rhombohedral Mn2Fe3Pt3 (R3m, no. 160), under an applied pressure of 12 GPa / DFT-PBEsol (remark: doubtful: the cells may be in different spin or electronic states, so their differences needn't come from the stated change) / change in volume: -10.22 %
tetragonal CdSn4Se5 (I4/m, no. 87), biaxial ε∥ = +0.75%, (001) plane / rMS-RPBEl (remark: doubtful: the cells may differ in a second way, such as a distortion that only some of them made, so their differences needn't come from the stated change) / volume: 27.2 Å³/atom
rhombohedral Pb4STe3 (R-3m, no. 166), ordering with R3m symmetry, 25% of pairs unlike / DFT-PBEsol / volume: 31.3 Å³/atom
cubic MgSn3N4 (Pm-3m, no. 221) / vdW-DF-cx / Poisson's ratio (Hill average): 0.236 / longitudinal speed of sound in a polycrystal: 6.367 km/s / transverse speed of sound in a polycrystal: 3.742 km/s / elastic Debye temperature: 522.8 K
rhombohedral CdS (R3m, no. 160) / PBEsol+D3(BJ) / theoretical band gap: 1.19 eV; vs measured: CdS (phase not stated): band gap 2.4 eV (bulk crystal)
hexagonal NbCo2 (P63/mmc, no. 194) / DFT-PBEsol / net moment: 0.25 μB/atom
ScPt7 (Fm-3m) / PET-OMAD-S (machine-learned potential) / longitudinal speed of sound in a polycrystal: 4.259 km/s / transverse speed of sound in a polycrystal: 2.028 km/s / elastic Debye temperature: 274.2 K
LiBa2O6I (Fm-3m) / DD-RSH-CAM / theoretical smallest direct gap: 5.732 eV
orthorhombic Sc3AlN4 (Cmmm, no. 65) / DFT-r2SCAN / theoretical band gap: 0.66 eV
Zn2GeO4 (R-3), -3% uniaxial strain along [0001] / DFT-HSE06 / volume: 13.3 Å³/atom; vs measured: unstrained Zn2GeO4 (R-3): volume 13.41 Å³/atom (diffraction)
tetragonal Ti4TaC5 (I4/m, no. 87) / DFT-PBEsol / volume: 10.1 Å³/atom
1T-VS2 (P-3m1), at 6 GPa / DFT (LDA) / density of states within about 0.2 eV of the Fermi level: 0.633 states/eV per atom / mean Fermi velocity: 3.719 10⁵ m/s
tetragonal Mn2Au3 (I4/mmm, no. 139) / rSCAN / energy of formation: -0.30 eV/atom
orthorhombic AuGa (Pnma, no. 62) / DFT-PBEsol / bulk modulus: 109 GPa
MgY2Ni4Sn3 (P-4m2) / PET-OMat-S (machine-learned potential) / volume: 19.2 Å³/atom
trigonal BaLuP2O8 (P-3m1, no. 164), under an applied pressure of 4 GPa / DFT-r2SCAN / change in volume: -5.144 %
tetragonal Cs2FeBrF6 (I4/mmm, no. 139), -2.4% axial strain in the [110] direction / LDA+U / theoretical band gap: 0.62 eV
monoclinic NaAuCl4 (C2/c, no. 15) / DFT-r2SCAN / energy of formation: -1.02 eV/atom
tetragonal Mg2HgZnS4 (I-42m, no. 121), shear strain of +2.25% between the [100] and [001] directions / DFT-r2SCAN / mean electron mass: 0.22 m_e
trigonal SrMgPd2Si2 (P-3m1, no. 164) / OFR2 / density of states within about 0.2 eV of the Fermi level: 0.409 states/eV per atom
hexagonal Ta2HfC (P63/mmc, no. 194), under an applied pressure of 15 GPa / DFT-HSE06 / volume: 14.9 Å³/atom
tetragonal Ti5ZnCd2 (I4/mmm, no. 139) / DFT-r2SCAN / density: 6.371 g/cm³ / mean distance to the nearest neighbour: 2.812 Å / lattice constant a: 3.976 Å / lattice constant c: 17.46 Å / mean distance from the Cd site to its 12 nearest neighbours: 2.995 Å
rhombohedral Sc2GeO4 (R-3m, no. 166), under an applied pressure of 4.5 GPa / DFT-r2SCAN / mean electron mass: 0.62 m_e
YSc3InN5 (Imm2) / BEEF-vdW / energy of formation: -1.37 eV/atom